Computed values

When Li₂YPt₂As₂ [R3̄m, No. 166] is calculated with DFT (r2SCAN), the formation energy from the elements is -1.0 eV atom⁻¹.
We ran DFT (r2SCAN) on RhAsO₄ [I4₁md, No. 109] and found that its formation energy from the elements is -1.1 eV atom⁻¹.
When CsBCl₄ [P4₂/nmc, No. 137] is calculated with r2SCAN+rVV10, the formation energy from the elements is -1.6 eV atom⁻¹. In experiments on CsBCl4 (phase not stated), the formation enthalpy is -225 kcal/mol.
We ran DFT (r2SCAN) on CsMgNpS₃ [Cmcm, No. 63] and found that its formation energy from the elements is -1.8 eV atom⁻¹.
We ran DFT (r2SCAN) on LuTa3B8 [P6/mmm] and found that its formation energy from the elements is -0.8 eV atom⁻¹.
When LaCoO₃ [Imma, No. 74] is calculated with r2SCAN+U, the formation energy from the elements is -2.5 eV atom⁻¹. As measured, LaCoO3 (R-3c) has a formation enthalpy of -1232 kJ/mol, or -2.554 eV/atom (powder, 298.15 K, acid solution calorimetry).
When Nb₂VCoP₂ [Pmc2₁, No. 26] is calculated with DFT (r2SCAN), the formation energy from the elements is -0.9 eV atom⁻¹.
We ran r2SCAN+rVV10 on Ba₂AgO₂Cl [R3̄m, No. 166] and found that its formation energy from the elements is -2.3 eV atom⁻¹.
We ran DFT (r2SCAN) on NiCuZn₃Sb₃ [P3m1, No. 156] and found that its formation energy from the elements is -0.1 eV atom⁻¹.
When Na₃Y₃I₄Br₈ [P2/m, No. 10] is calculated with DFT-PBE, the formation energy from the elements is -1.7 eV atom⁻¹.
We ran HSEsol on Na₂ThS₃ [C2/m, No. 12] and found that its formation energy from the elements is -1.8 eV atom⁻¹.
When Lu2CuCoO6 [P21/c] is calculated with DFT (r2SCAN), the formation energy from the elements is -2.4 eV atom⁻¹.
We ran r2SCAN+rVV10 on Ba3P2Se8 [P-3m1] and found that its formation energy from the elements is -1.3 eV atom⁻¹.
When KNaPdC₂ [P3̄m1, No. 164] is calculated with r2SCAN+rVV10, the formation energy from the elements is 0.0 eV atom⁻¹.
When MnFeCo [Pnma, No. 62] is calculated with DFT (r2SCAN), the formation energy from the elements is 0.0 eV atom⁻¹.
When ordered Y₂Te₁.₅Se₁.₅ [R3m, No. 160] is calculated with r2SCAN+D4, the formation energy from the elements is -1.8 eV atom⁻¹.
When Cs₂CaCl₄ [I4/mmm, No. 139] is calculated with r2SCAN+rVV10, the formation energy from the elements is -2.6 eV atom⁻¹.
We ran r2SCAN+U on Mn₃FeGaCrO₈ [R3m, No. 160] and found that its formation energy from the elements is -1.9 eV atom⁻¹.
When TlY₂F₇ [C2/m, No. 12] is calculated with DFT-PBE, the formation energy from the elements is -3.6 eV atom⁻¹.
We ran r2SCAN+rVV10 on Y₂C₁₂Te₃ [P3̄, No. 147] and found that its formation energy from the elements is -0.5 eV atom⁻¹.
We ran r2SCAN+U on CrVO4 [C2] and found that its formation energy from the elements is -2.3 eV atom⁻¹.
When Co4Cr16O39 [Pmm2] is calculated with r2SCAN+U, the formation energy from the elements is -1.8 eV atom⁻¹.
We ran DFT (r2SCAN) on LaNiAs [I4₁md, No. 109] and found that its formation energy from the elements is -1.2 eV atom⁻¹.
We ran DFT (r2SCAN) on LuZn3 [Cmcm] and found that its formation energy from the elements is -0.3 eV atom⁻¹.